When Ca2CdZnO4 (space group P4/mmm, tetragonal) is calculated with SevenNet-l3i5 (machine-learned potential), the c44 is 62.17 GPa, the Hill-averaged Poisson ratio is 0.285, the polycrystalline longitudinal sound velocity is 6.346 km s⁻¹, the aggregate shear-wave velocity VS is 3.478 km s⁻¹ and the Debye characteristic temperature from elastic data is 489.8 K.
Experimentally, PtSi (Pnma) at ambient pressure has a volume of 14.79 Å³/atom (diffraction). We ran r2SCAN meta-GGA on orthorhombic platinum silicide (space group Pnma, orthorhombic) (pressurized to 3 GPa) and found that its volume is 14.8 Å3/atom.
Experiment gives MgF2 (P42/mnm) at ambient pressure a density of 3.148 g/cm³ (theoretical density). When fluorite-type magnesium fluoride (pressurized to 8 GPa) is calculated with DFT (PBEsol), the unit-cell parameter a is 4.825 angstrom, the D_calc is 3.683 g/cc, the mean nearest-neighbour distance is 2.089 angstrom, the d_min(Mg–first shell) is 2.089 angstrom, the largest Mg–ligand distance in the first coordination shell is 2.089 angstrom and the volume change is -5.873 %.
When V3GeTe5Se (space group Fmm2, orthorhombic) (applied [010]–[001] shear of +4.5%) is calculated with DFT (PBE), the orientationally averaged effective hole mass (harmonic average) is 2.268 m₀, the strain energy is 9.884 meV per atom and the shear stress σs is 3.350 GPa.
We ran DFT (PBEsol) on BeZnSe2 (space group P3m1, trigonal) (remark: without LO-TO splitting) and found that its highest optical phonon frequency at Γ is 507 1/cm.
We ran r2SCAN meta-GGA on ordered Ta0.5Nb0.5N (space group C2/m, monoclinic) (applied [001]–[010] shear of +1.5%) and found that its mean nearest-neighbour distance is 2.137 angstrom, its d_min(Nb–first shell) is 2.182 angstrom and its largest Nb–ligand distance in the first coordination shell is 2.373 angstrom.
When BaPbF4 (space group P4/nmm, tetragonal) is calculated with LAK, the electron effective mass is 0.60 m₀.
When Pb4CdSe3Te2 (space group Cm, monoclinic) is calculated with DFT (PBE) (remark: doubtful), the electron effective mass is 0.18 m₀.
When ZrSi3C4 (space group P3m1) is calculated with MACE-MPA-0 (machine-learned potential), the c11 is 164.4 GPa, the c12 is 248.8 GPa, the c13 is 92.56 GPa, the c33 is 438.8 GPa and the c44 is -6479 GPa.
We ran DFT (PBE) on a sheet of WMoS4 (-0.75% uniaxial strain in its plane, at right angles to a shortest lattice vector) and found that its conduction band minimum below the vacuum level is 3.96 eV.
We ran DFT (PBEsol) on alpha-diplatinum silicide (+3.6% biaxial strain parallel to (110)) (remark: without LO-TO splitting) and found that its highest optical phonon frequency at Γ is 300 1/cm.
We ran MACE-MPA-0 (machine-learned potential) on ScInGa2O6 (space group R3, rhombohedral) and found that its volume is 11.2 Å3/atom.
When Co3Pd3In2Bi2 (space group Pmm2, orthorhombic) (-1% biaxial strain parallel to (010)) is calculated with DFT (PBEsol), the D(E) averaged from about 0.2 eV below to about 0.2 eV above EF is 0.754 states/eV per atom, the spin polarization near EF is -27.48 %, the largest local magnetic moment (spin contribution) is 1.308 μ_B, the strain energy is 3.107 meV per atom and the average in-plane normal stress (+ tensile, − compressive) is -2.842 GPa.
We ran DFT (PBE) on Sr2HfTiO6 (space group Amm2) (+1.5% biaxial strain in the (001) plane) (remark: doubtful) and found that its orientationally averaged effective hole mass (harmonic average) is 1.373 m₀.
When Hf2CrN3 (space group C2/m) (C2/m order) is calculated with DFT (PBE) (remark: doubtful: it includes the strain energy of another functional's geometry), the configurational energy (C2/c ordering taken as zero) is 16.99 meV per atom.
When ZnSiS3 (space group Cc, monoclinic) (under uniaxial strain of +3% in the [001] direction, other dimensions fixed) is calculated with DFT (PBEsol), the electron effective mass is 0.68 m₀.
When MgCuO2 (space group Pmn21, orthorhombic) is calculated with DFT (PBEsol), the D_calc is 4.320 g/cc, the mean nearest-neighbour distance is 1.942 angstrom, the unit-cell parameter a is 3.302 angstrom, the unit-cell parameter b is 5.370 angstrom, the length of lattice vector c is 5.196 angstrom and the average distance from the Cu site to its 4 nearest neighbors is 1.948 angstrom.
We ran Stillinger-Weber (force field) on ordered ZnS0.5Te0.5 (space group P-4m2, tetragonal) and found that its volume is 24.2 Å3/atom.
Experimentally, MnCo2Ga (Fm-3m) has a Debye temperature of 360 K (L21 full Heusler, single crystal, calorimetric, specific heat). When Heusler MnCo2Ga is calculated with r2SCAN meta-GGA, the Debye characteristic temperature from elastic data is 495.1 K.
When ordered Ta1.6Nb0.4C (space group C2/m, monoclinic) (+3% uniaxial deformation along [100]) is calculated with DFT (PBEsol), the volume is 13.9 Å3/atom.
When TaNbRu6 (space group P4/mmm) (+1.5% uniaxial strain along [100]) is calculated with DFT (PBEsol), the volume is 14.4 Å3/atom.
We ran DFT-LDA on ordered In2S2.5Se0.5 (space group C2, monoclinic) (-0.5% uniaxial deformation along [100]) (remark: without LO-TO splitting) and found that its highest optical phonon frequency at Γ is 338 1/cm.
When V3Ni5B2 (space group P4/mbm, tetragonal) is calculated with DFT (PBE), the largest local magnetic moment (spin contribution) is 1.150 μ_B.
When wurtzite AlN (space group P63mc) (-2.4% uniaxial strain along [11-20]) is calculated with r2SCAN+D3(BJ), the orientationally averaged effective hole mass (harmonic average) is 0.749 m₀.
We ran SevenNet-l3i5 (machine-learned potential) on Sc2TlPAs2 (space group P-6m2, hexagonal) and found that its softest optical mode frequency at q = 0 (negative if unstable) is -41.51 1/cm.
When HfZr2GeO8 (space group Cm, monoclinic) is calculated with r2SCAN meta-GGA (remark: doubtful: it includes the strain energy of another functional's geometry), the heat of formation is -3.18 eV/atom.
When PbSi4C5 (space group R3m) is calculated with GFN1-xTB (tight binding), the electron effective mass is 0.67 m₀.
We ran GLLB-SC on quartz (silica) (space group P3221, trigonal) (+2% uniaxial deformation along [0001]) (remark: doubtful) and found that its orientationally averaged effective hole mass (harmonic average) is 4.191 m₀.
When YLuSi2O7 (space group C2) is calculated with DFT (PBE), the electron effective mass is 0.49 m₀.
When pyrochlore lead pyrotantalate is calculated with DFT (PBE), the volume is 14.4 Å3/atom.
When Sn3N4 (Fd-3m) is measured, the bulk modulus is 158 GPa (powder, high-pressure X-ray diffraction in argon). We ran DFT (PBEsol) on Sn3N4 (space group I-43d) and found that its bulk modulus B is 76 GPa.
We ran PW91 on EuGe2-type barium disilicide and found that its softest optical mode frequency at q = 0 (negative if unstable) is 138.1 1/cm.